| compound | space group | measured | method | atomic volume [Å³/atom] |
|---|---|---|---|---|
| CrLaO3 | R-3c | volume = 11.79 Å³/atom (diffraction) | r²SCAN+U | 11.8 |
| MnLiS2 | I-42d | - | r²SCAN | 20.4 |
| tetragonal K2TeBr6 | - | K2TeBr6 (Fm-3m): volume = 34.47 Å³/atom (diffraction) | r²SCAN+rVV10 | 32.8 |
| Rb2Si3Cl14 | P-42m | - | r²SCAN+rVV10 | 34.8 |